Computed values

Zn5SSe4 (space group R3m) (-0.5% biaxial strain in the (0001) plane) was studied in DFT (PBEsol), where its electron band mass equals 0.11 m0.
Within r2SCAN meta-GGA, alpha-Ga2O3 (biaxially strained by -1.2% in the (0001) plane) is found to have a strain energy per atom of 4.190 meV per atom and an average of the two in-plane principal stresses (tension taken as positive) of -6.027 GPa.
Within DFT (PBEsol), monoclinic Cu6MgO7 (space group No. 12) is found to have a DOS within ~0.4 eV of EF of 0.678 states/eV per atom, a spin polarization ratio near the Fermi energy of -4.99 % and a maximum atom-resolved spin moment of 0.272 μ_B.
cubic ScHF (space group No. 216) was studied in DFT (PBE), where its min. optical phonon freq. at Γ (imag. as negative) equals 313.5 cm-1.
Within DFT (PBEsol), Fe2PtCo (space group Pmmm) is found to have a cell volume per atom of 12.2 Å³ per atom.
Within DFT (PBEsol), 8H-SiC (-4.5% [0001] uniaxial strain) is found to have a hole effective mass (harmonic mean over directions) of 0.533 m0, a strain energy per atom of 37.73 meV per atom and a σ (uniaxial, tension positive) of -25.43 GPa. As measured, SiC (6H, P63mc) has a hole mass of 1 m_e (p-type, Hall measurements).
Within PET-OMAD-S (machine-learned potential), hexagonal Li9Ge4 (space group No. 194) (shear strain of +3.38% between the [1-100] and [11-20] directions) is found to have a strain energy per atom of 1.095 meV per atom and a stress in shear of 0.682 GPa.
wurtzite CdS (space group P63mc) (-1.6% biaxial strain in the (0001) plane) was studied in GW (G0W0@PBE), where its calculated bandgap energy equals 1.79 eV. As measured, unstrained CdS (wurtzite, P63mc) has a band gap of 2.5 eV (bulk).
Within PBE+D3(BJ), tetragonal BiOBr (space group No. 129) (constrained to the BiOCl lattice) (remark: without LO-TO splitting) is found to have a highest-frequency Γ mode without LO–TO splitting of 455 cm-1.
Within LAK, orthorhombic Ti2CaSrO6 (space group No. 63) is found to have a calculated bandgap energy of 2.59 eV.
PtGe (space group Pm-3m) was studied in DFT (PBE), where its cell volume per atom equals 16.2 Å³ per atom. As measured, PtGe (Pnma) has a volume of 16.14 Å³/atom (diffraction).
Within DFT (PBE), monoclinic NiTi2HfSi4 (space group No. 6) (ε = -1.5% along [001], all other strain components zero) is found to have a DOS within ~0.2 eV of EF of 0.489 states/eV per atom.
Within SCAN, trigonal WTaS2Se2 (space group No. 156) (biaxially strained by +3% in the (0001) plane) is found to have a DOS within ~0.2 eV of EF of 0.420 states/eV per atom.
Within DFT-LDA, a nanosheet of SnGeSSe (under an in-plane biaxial strain of +4%) (remark: doubtful) is found to have a conduction band minimum below the vacuum level of 4.03 eV.
tetragonal CdSrF4 (space group No. 129) was studied in DFT (PBEsol), where its bulk modulus K equals 90 GPa.
rhombohedral CuMo3WTa (space group No. 160) was studied in r2SCAN meta-GGA (remark: doubtful: it includes the strain energy of another functional's geometry), where its formation energy equals 0.23 eV/atom.